| Formula | Symmetry | Case | Method | Remark | Calculated band gap [eV] | experiment |
|---|---|---|---|---|---|---|
| KBa2NiCl3 | P4/mmm | - | hybrid DFT (HSE06) | - | 1.09 | - |
| KMoPb6S24 | Pm, #6 | - | hybrid DFT (HSE06) | - | 0.00 | - |
| Al14O24Zn3 | I-4m2, #119 | - | hybrid DFT (HSE06) | - | 5.24 | - |
| Au3La3Sb4 | I-43d, #220 | - | hybrid DFT (HSE06) | - | 0.91 | band gap = 0.15 eV (polycrystal, optical reflectivity) |
| Cd2ZnTe3 | Cc | - | G0W0 with spin-orbit coupling | - | 1.74 | - |
| O6RbScZr2 | P-31m, #162 | - | hybrid DFT (HSE06) | - | 6.00 | - |
| CuLiTe2Zn | P3m1, #156 | - | hybrid DFT (HSE06) | - | 1.52 | - |
| BiNaO4Ti | P2/c, #13 | - | hybrid DFT (HSE06) | - | 3.54 | - |
| Ag2HgS2SnTe2 | C2, #5 | - | hybrid DFT (HSE06) | - | 0.65 | - |
| Al7FMnNb8O31 | Cm, #8 | - | hybrid DFT (HSE06) | - | 2.15 | - |
| NbAs | P-6m2 | - | DFT (r2SCAN) | - | 0.00 | NbAs (I41md): band gap = 0 eV (metallic, no gap) |
| CsHf12N15 | P-31m | - | DFT (r2SCAN) | - | 0.00 | - |
| Al4F25H7Li20 | R3, #146 | - | hybrid DFT (HSE06) | - | 6.84 | - |
| Ag2GeHgS2Se2 | Pc, #7 | non-spin-polarized | DFT (r2SCAN) | - | 0.62 | - |
| Na6Te2Tl | P3m1, #156 | - | r²SCAN+rVV10 | - | 0.22 | - |
| BaO3Pt | Pbca, #61 | - | hybrid DFT (HSE06) | - | 3.69 | - |
| DyRuSi2 | Pbcm, #57 | - | DFT (r2SCAN) | 4f levels left out | 0.00 | - |
| Be2HgTe4Zn | I-4, #82 | - | r²SCAN+rVV10 | - | 1.64 | - |
| Ag3Cs6SbSe4Ta2Te8 | Fddd, #70 | - | hybrid DFT (HSE06) | - | 0.71 | - |
| CsN4TaW | R-3m, #166 | - | hybrid DFT (HSE06) | - | 2.86 | - |
| BiCo15S32Zn8 | R-3m, #166 | - | hybrid DFT (HSE06) | - | 0.99 | - |
| As4CdMgSn2 | I-4, #82 | - | hybrid DFT (HSE06) | - | 0.78 | - |
| LiNbO3-type GeO3Zn | R3c, #161 | - | DD-r²SCANH with spin-orbit coupling | - | 4.70 | - |
| Nb3S8W | Pm, #6 | - | r²SCAN+rVV10 | - | 0.00 | - |
| O2PbPd | Imma, #74 | - | hybrid DFT (HSE06) | - | 0.85 | - |
| Cd2Cl6Ru | C2/m, #12 | - | hybrid DFT (HSE06) | - | 3.05 | - |
| SrCa2Cd2As2Se2 | R-3m | - | DD-RSH-CAM with spin-orbit coupling | - | 1.98 | - |
| Bi2O3 | P4/nmm, #129 | - | G0W0 with spin-orbit coupling | - | 0.99 | Bi2O3 (α): band gap = 2.85 eV (indirect) |
| AlCs23Se36Th12 | Cm, #8 | - | HSEsol | - | 1.54 | - |
| F10MoTe | P2_1, #4 | - | evGW0 | - | 6.35 | - |
| CsSe2Y | P6_3/mmc, #194 | - | DFT (r2SCAN) | - | 2.31 | - |
| GeS | P4_2/n, #86 | - | hybrid DFT (HSE06) | - | 1.60 | GeS (orthorhombic): band gap = 1.6 eV (indirect) |